DFT results

Compound & Symmetry & Functional & Remark & Result & observed \\
\hline
As$_2$YZn & P4/nmm, no. 129 & r²SCAN & - & calculated bandgap energy 0.00 eV & - \\
GaN with 30% AlN, doped with 10^16.8 cm⁻³ Mg, grown at 600 °C with anion share 1 & - & VASP (PBEsol with hybrid band edges) & - & acceptor ionization energy 0.736 eV & - \\
GaP doped to 10^17.1 cm⁻³ with beryllium and grown at 750 °C with the anion chemical potential a fraction 0.4 of the way from the anion-poor to the anion-rich limit & - & our DFT code (r2SCAN) & an upper limit & log10 of the compensating charge concentration in cm⁻³ 12 & - \\
Cu$_2$F$_6$Ti & P-31m, no. 162 & HSE06 & - & calculated direct band gap 2.08 eV & - \\
GaSb doped to 10^18.87 cm⁻³ with beryllium and grown at 400 °C with the anion chemical potential a fraction 0.8 of the way from the anion-poor to the anion-rich limit & - & VASP (PBEsol with hybrid band edges) & - & log₁₀ of the free-hole density n$_h$ in cm⁻³ 18.87; log10 of the compensating charge concentration in cm⁻³ 13.21; log₁₀ solid solubility (cm⁻³) 19.50; supersaturation of the dopant -0.189 eV & - \\
Al$_2$CdPoTe$_3$ & P1, no. 1 & HSE06+D3 & - & calculated bandgap energy 2.31 eV & - \\
BaBe$_2$Ir & R-3m, no. 166 & r²SCAN & - & magnetic moment per atom 0.00 μB/atom & - \\
Os$_3$Ru/Os(0001) (ε = +2%, T = 400 °C, p = 1 Pa) & - & RPBE & - & lowest energy of exchange with the subsurface layer 0.16 eV; ΔE‡(O + H) 1.74 eV; OH + H reaction barrier 0.95 eV & - \\
Na2UAs2 & P-3m1 & r²SCAN & the magnetic order is undecided & max. atomic moment 2.15 Bohr magnetons; J$_s$ 0.00 T; Fermi-level spin polarization magnitude 0.0 %; energy change from FM to the most stable non-FM ordering 0.0 meV per magnetic atom & - \\
Ag with 0.12% Sb, 80 nm grains and Σ5(100) twist boundaries & - & VASP (PBEsol) with Borisov's relation & - & E$_a$(Ag) at the annealed GB coverage 0.581 eV; in-grain solute concentration c$_g$ 0.119 at%; energy change upon segregation ΔE$_{seg}$ -0.138 eV & - \\
Au$_2$Nb$_3$(001) slab & I4/mmm, no. 139 & r2SCAN+rVV10 & - & vacuum work function 4.82 eV & - \\
Hf$_2$Ir$_3$V(10-11) slab & R-3m, no. 166 & r²SCAN & - & γ$_{surf}$ 2.62 J/m^2 & - \\
EuSi$_2$ & P6/mmm, no. 191 & r²SCAN & - & magnetic moment per atom 0.00 μB/atom & - \\
(Pt, Y)-codoped Σ11 (113) Al GB & - & PBE & - & γ$_{GB}$ -0.128 J/m^2; W$_{sep}$ 1.77 J/m^2; energy change on solute segregation -0.392 eV per solute; E$_{seg}$ of the least bound solute -0.395 eV & - \\
RhPdAl2 & Fm-3m & r²SCAN & - & volume 13.7 Å³ per atom & - \\
InPdSn(111) slab & F-43m, no. 216 & RPBE & - & ΔE_C (RPBE) 4.56 eV; adsorption energy of CH$_3$ calculated with the RPBE functional 0.89 eV; E$_{ads}$(C) − E$_{ads}$(CH$_3$) (RPBE) 3.68 eV & - \\
beta-BaCu$_2$S$_2$(110) slab & - & r2SCAN+rVV10 & - & γ$_{surf}$ 0.77 J/m^2 & - \\
LaRhP & I41md & r²SCAN & - & volume 20.6 Å³ per atom & - \\
GaORb & I-4m2, no. 119 & HSE06 & - & calculated bandgap energy 0.87 eV & - \\
ordered Cd$_{0.75}$Zn$_{0.25}$ & P6$_3$/mmc, no. 194 & r²SCAN & - & volume 20.3 Å³ per atom & - \\
MgOs(001) slab & P4/nmm, no. 129 & PBE & - & γ$_{surf}$ 0.65 J/m^2 & - \\
RhV & Cmmm, no. 65 & r2SCAN+rVV10 & - & max. atomic moment 0.45 Bohr magnetons; J$_s$ 0.00 T; Fermi-level spin polarization magnitude 0.0 %; energy change from FM to the most stable non-FM ordering -3 meV per magnetic atom & - \\
InMo$_2$Ta$_7$ & Cmcm, no. 63 & r2SCAN+rVV10 & - & volume 18.0 Å³ per atom & - \\
Ag(100)/NiO/MgO/NiO heterostructure at −2% strain & - & our DFT code (r2SCAN) & - & surface work function 3.91 eV; E$_{ordering}$ 165 meV; W$_{sep}$ 0.983 J/m^2 & - \\
MgRuSi & P4/nmm, no. 129 & r²SCAN & - & volume 16.7 Å³ per atom & - \\
AuBaSn & Pnma, no. 62 & r²SCAN & - & magnetic moment per atom 0.00 μB/atom & - \\
BaPt(21-30) slab & P6$_3$/mmc, no. 194 & r2SCAN+rVV10 & - & vacuum work function 2.36 eV & - \\
Li$_2$Na(10-10) slab & P6$_3$/mmc, no. 194 & RPBE & - & activation barrier E$_a$ for dissociating gaseous NH$_3$ on the surface, calculated with the RPBE functional 0.71 eV; RPBE energy barrier for NH$_3$ dissociation from the molecularly adsorbed state 1.29 eV; DFT-RPBE transition state energy for dissociative chemisorption of NH$_3$ 0.71 eV; adsorption energy of intact NH$_3$ (RPBE) -0.58 eV; dissociative chemisorption energy of NH$_3$ with fragments on neighbouring sites at the RPBE level -1.17 eV & - \\
Li3BiS4 & P63/mmc & r2SCAN+rVV10 & - & density 3.99 g/cm3; E$_{coh}$ 3.44 eV per atom & - \\
FIPb & P4/nmm, no. 129 & r²SCAN & - & largest principal effective mass of holes 0.90 m0; vertical energy spacing from the valence band edge to the next band below 0.70 eV; minimum interband spacing to the next-higher band over near-edge electron states 1.62 eV; smallest separation ΔE$_{min}$ to the next band for near-edge hole states 0.44 eV & - \\
B$_{24}$UZr & R-3m, no. 166 & r²SCAN & - & density 4.77 g/cm3; formation energy with respect to competing phases 12 meV per atom; E$_{coh}$ 6.39 eV per atom; electronic density of states at the Fermi level N(E$_F$) 0.11 per eV per atom & - \\
In$_2$S$_6$Zn$_3$ & P3m1, no. 156 & r²SCAN & - & volume 21.6 Å³ per atom & volume 22.29 Å³/atom (diffraction) \\